Calculations on defect chalcopyrite cadmium gallium telluride (space group No. 82) with DFT-PBE yield a calculated widest gap near the Fermi level of 1.063 eV and a calculated gap between filled and empty levels of 1.063 eV.

Calculations on a neutral Nb antisite on the W site (site 1 of 3) in NbW₃Se₈ (niobium tungsten selenide) (space group No. 25) (24-atom cell) with r²SCAN+rVV10 yield a density of states within about 0.4 eV of the Fermi level of 0.318 states/eV per atom.

With HSE06@PBE, we obtain for a two-dimensional crystal of PbHgTe₂ (lead mercury telluride) (space group No. 156) (1 layer) (remark: doubtful) an electron affinity of 4.39 eV.

With WC, we obtain for the (110) surface of zinc-blende SiGe (space group F-43m) (9.9 Å film, hydrogen-capped) an ionization energy of 4.53 eV.

With PBEsol+D3, we obtain for the (11-20) surface of CdZn2SSe2 (space group P3m1) (8.1 Å film) (remark: doubtful: it includes the strain energy of another functional's geometry) a surface energy of 0.67 J/m2.

With DFT (LDA), we obtain for a (111) slab of L12 Fe₃Ge (10.5 Å film) (remark: doubtful: it includes the strain energy of another functional's geometry) a surface energy of 2.08 J/m2.

Calculations on TiZrSrBaO₆ (space group No. 47) with PBE+rVV10L yield a mean electron effective mass of 0.58 m_e.

With mBJ, we obtain for ZnY₂S₄ thiospinel a calculated widest gap near the Fermi level of 1.846 eV and a calculated gap between filled and empty levels of 1.846 eV.

Calculations on a (100) slab of NaAgO₂ (sodium silver oxide) (space group No. 12) (8.4 Å film) with PBEsol+D3(BJ) yield an ionization energy of 5.38 eV.

With DFT-r2SCAN, we obtain for a neutral missing Si atom (site 4 of 5) in Ge₃Si₅ (space group No. 156) (32-atom cell) (remark: doubtful) a net spin moment of the cell of 0.111 μB and a largest spin moment on one atom of 0.021 μB.

Calculations on InGaPAs (space group R3m) with DFT-PBE yield a calculated band gap of 0.15 eV.

Calculations on a (112̄0) slab of SrBaF₂I₂ (space group No. 166) (8.5 Å film) with DFT-PBE yield an ionization energy of 5.63 eV.

Calculations on the (11-20) surface of Ga2AlP2As (space group P3m1) (7.8 Å film) with rSCAN yield an ionization energy of 5.69 eV.

Calculations on the (11-20) surface of hexagonal antiperovskite Ba3NSb (space group P63/mmc) (11.4 Å film) with PET-OMat-S (machine-learned potential) yield a surface energy of 0.34 J/m2.

Calculations on a two-dimensional crystal of TiPBr (space group No. 59) (1 layer) with PBE+D3(BJ) yield a mean distance to the nearest neighbour of 2.476 Å, a height between the outermost atoms of 5.546 Å, a lattice constant a of 3.503 Å and a lattice constant b of 4.821 Å.

With RPBE+D3, we obtain for a (100) slab of Au₄N₃F₃ (space group No. 5) (9.0 Å film) a calculated band gap of 0.33 eV.

Calculations on Cd₃SeTe₂ (space group No. 44) with DFT-r2SCAN yield a lattice constant a of 4.544 Å, a lattice constant b of 13.62 Å, a lattice constant c of 6.400 Å, a density of 5.627 g/cm³, a mean distance to the nearest neighbour of 2.722 Å and a shortest distance between two atoms of 2.663 Å.

Experimentally, MoTe2 (P63/mmc) has an ionisation energy of 4.9 eV ((0001) face, photoemission). Calculations on a sheet of 2H-MoTe2 (space group P63/mmc) (3 layers) with DFT (LDA) yield an ionization energy of 4.97 eV.

As measured, undoped CuAl0.5Ga0.5O2 (alloy, R-3m) has a band gap of 2.84 eV (optical absorption). Calculations on a neutral missing Ga atom in AlCu₂GaO₄ (aluminum copper gallium oxide) (space group No. 164) (32-atom cell) with DFT-PBEsol yield a calculated widest gap near the Fermi level of 1.501 eV and a calculated gap between filled and empty levels of 0.000 eV.

With LDA (VWN), we obtain for a (10-10) film of Li3LaBi2 (about 12 Å thick, with In for the outermost Li) a density of states within about 0.2 eV of the Fermi level of 0.357 states/eV per atom.

Calculations on GeSiO₄ (space group No. 47) with DFT-r2SCAN yield a calculated widest gap near the Fermi level of 3.741 eV and a calculated gap between filled and empty levels of 3.741 eV.

Calculations on PbSn intermetallic (space group No. 51) with PET-OMat-S (machine-learned potential) yield a formation energy of 0.16 eV/atom.

With DFT-r2SCAN, we obtain for substitutional Pd on the Cu site in IrCoCu₂Al₄ intermetallic (space group No. 35) (1 in 8) a density of states within about 0.4 eV of the Fermi level of 0.103 states/eV per atom.

With DFT-PBEsol, we obtain for WGeSi (space group No. 129) a density of states within about 0.4 eV of the Fermi level of 0.202 states/eV per atom.

With DFT-PBE, we obtain for substitutional Zn on the Ga site in In₂GaAlN₄ (indium gallium aluminum nitride) (space group No. 82) (1 in 4) a lattice constant a of 4.766 Å, a lattice constant c of 9.456 Å, a mean distance from the doped site to its 4 nearest neighbours of 2.048 Å and a change in volume per atom of 0.434 %.

Calculations on substitutional P on the O site (site 3 of 3) in TiSi₂O₆ (space group No. 5) (4.17% P) with DFT-PBE yield a calculated widest gap near the Fermi level of 1.338 eV and a calculated gap between filled and empty levels of 1.110 eV.

Calculations on a (110) slab of cubic boron arsenide (6.8 Å film) with DFT-PBEsol yield an ionization energy of 5.25 eV.

With SevenNet-0 (machine-learned potential), we obtain for Sb3O7F (space group Cmmm) a formation energy of -1.37 eV/atom.

Calculations on a (001) slab of orthorhombic manganese phosphide (space group No. 62) (5.8 Å film) with DFT-r2SCAN yield a density of states within about 0.2 eV of the Fermi level of 0.553 states/eV per atom, a spin polarisation near the Fermi level of 23.14 % and a largest spin moment on one atom of 3.224 μB.

Calculations on a sheet of tolbachite (CuCl2) (space group C2/m) (1 layer) with PBE+D3(BJ) yield a mean distance to the nearest neighbour of 2.285 Å, a height between the outermost atoms of 2.764 Å, a lattice constant a of 3.312 Å and a lattice constant b of 6.849 Å.

Calculations on Zn₄HgS₃Te₂ (space group No. 160) with DFT-PBEsol (remark: doubtful: the k-mesh, or the interpolation on it, may be too coarse) yield a volume of 23.9 Å³/atom.

In experiments on LiO (P63/mmc), the formation enthalpy is -634.3 kJ/mol for Li2O2, or -1.644 eV/atom (298.15 K). Calculations on Föppl-structure lithium peroxide with DFT-PBE yield a formation energy of -1.44 eV/atom.